hexagonal ZnSe (zinc(II) selenide) in #186, lattice fixed to that of ZnS / PBE+D3 / calculated bandgap 1.9 eV; vs experiment: unstrained ZnSe (wurtzite, P63mc): band gap = 2.8 eV (0 K, direct)
hexagonal GST-147 in #164 / WC (remark: doubtful: the gap is so narrow that the bands may be crossed or inverted) / calculated bandgap 0.1 eV; vs experiment: GeSb4Te7 (amorphous): optical gap = 0.5 eV (film, optical transmission)
monoclinic ordered NbWS₂.₅Te₀.₅Se in #6 / DFT-LDA / calculated bandgap 0.0 eV
SnGe2N4 in Pm / rev-vdW-DF2 / calculated bandgap 0.9 eV
monoclinic ordered Sb₂S₁.₅Se₁.₅ in #10, lattice fixed to that of In₄S₃Se₃ / optB86b-vdW / calculated bandgap 0.0 eV; vs experiment: Sb2S1.5Se1.5 (alloy, Pnma): band gap = 1.33 eV (nanostructure, optical absorption)
Al4PAs3 in P-43m, -1% uniaxial strain along [001] / HSE06@PBE / calculated bandgap 1.9 eV
hexagonal ordered W₀.₇₅Mo₀.₂₅Se₂ in #187, biaxially strained by -3% in the (0001) plane / GFN1-xTB (tight binding) / calculated bandgap 1.1 eV
tetragonal ordered Ba₀.₅Sr₀.₅Cl₂ in #123 / DFT (PBE) / calculated bandgap 5.1 eV
tetragonal TiHf₂SiO₈ in #119 / HSE06 hybrid DFT / calculated bandgap 5.4 eV
ilmenite-type sodium bismuthate(V), under +3.6% shear between [112̄0] and [11̄00] / DFT-LDA / calculated bandgap 1.1 eV; vs experiment: unstrained NaBiO3 (R-3): band gap = 2.62 eV
monoclinic PtPdRb₄C₄ in #12 / DFT (PBE) / calculated bandgap 1.3 eV
zinc-blende BP in F-43m, +2.25% biaxial strain in the (001) plane, other dimensions held / GW (G0W0 from PBEsol) / calculated bandgap 1.7 eV; vs experiment: unstrained BP (F-43m): band gap = 2.0 eV (300 K)